In experiments on KFeO2 (Pbca), the volume is 15.55 Å³/atom (diffraction). With r2SCAN, we obtain for KFeO2 (Pbca, #61) a volume of 15.4 Å³ per atom. As measured, SrSe (Fm-3m) has a bulk modulus of 45.2 GPa (powder). Calculations on rock salt SrSe (Fm-3m, #225) with r²SCAN+rVV10 yield a bulk modulus of 47 GPa. With revPBE, we obtain for FeB-type MnB a spin moment of Mn of 1.88 μB. Measurements on InP (F-43m) find a band gap of 1.35 eV (sphalerite, at Γ). With PBE0, we obtain for InP a calculated least direct gap of 1.98 eV. Experiment gives Ta2C (P-3m1) a = 3.094, c = 4.918 Å. Calculations on α-Ta2C (P-3m1) with HSE06 yield a lattice constant a of 3.106 Å and a lattice constant c of 4.931 Å. With PBEsol, we obtain for K3GdF6 (P21/c) (remark: the highest of several in any direction) a LO phonon at Γ of 432 cm⁻¹. With revPBE+D3, we obtain for CsBi4Te6 (C2/m, #12) a formation energy of -0.35 eV per atom. As measured, GdAs (Fm-3m) has a formation enthalpy of -74.4 kcal/mol (NaCl structure). With revPBE+D3, we obtain for GdAs (Fm-3m, #225) a formation energy of -1.58 eV per atom. In the lab, KClO3 (P21/m) shows a volume of 17.05 Å³/atom (diffraction). With PBE+D3, we obtain for monoclinic KClO3 a volume of 17.6 Å³ per atom. With QSGW, we obtain for scheelite-type PbMoO4 (single point on the r2SCAN geometry) a calculated least direct gap of 5.08 eV. Measurements on Ti3SiC2 (P63/mmc) find a shear modulus of 142 GPa (polycrystal), a Young's modulus of 340 GPa (298 K) and a Poisson's ratio of 0.2. With vdW-DF3-opt2, we obtain for α-Ti3SiC2 an isotropic shear modulus of 144 GPa, an isotropic Young's modulus of 346 GPa, an isotropic Poisson's ratio of 0.199, an elastic constant C11 of 375 GPa, an elastic constant C12 of 91.9 GPa and an elastic constant C13 of 107 GPa. With r²SCAN+rVV10, we obtain for L12 CrPt3 (Pm-3m, #221) a formation energy of -0.33 eV per atom.